DFT results

Task: estimate the r2SCAN meta-GGA result for Pb4Bi (P-3m1).
Answer: volume 31 Å³ per atom

Q: What does HSE06 hybrid DFT give for rhombohedral InZr₂N (R3̄m)?
A: The volume is 17 Å³ per atom.

Task: estimate the PET-OMat-S (machine-learned potential) result for cubic SnAg₂H₆ (Fm3̄m).
Answer: volume 11 Å³ per atom

Task: estimate the r2SCAN meta-GGA result for Zr2NiS4 (Cm).
Answer: volume 19 Å³ per atom

Q: What does MACE-MPA-0 (machine-learned potential) give for monoclinic InAgCaSe₃ (Cm)?
A: The volume is 31 Å³ per atom.

Task: estimate the r2SCAN+D4 result for orthorhombic CdZn₂Se₂Te (Cmc2₁).
Answer: volume 26 Å³ per atom

Task: estimate the r2SCAN+rVV10 result for monoclinic GaInP₂O₈ (C2).
Answer: volume 14 Å³ per atom

As measured, Sn2Ir (Fm-3m) has a volume of 21.22 Å³/atom (diffraction).
Task: estimate the MS2 result for cubic Sn₂Ir (Fm3̄m).
Answer: volume 21 Å³ per atom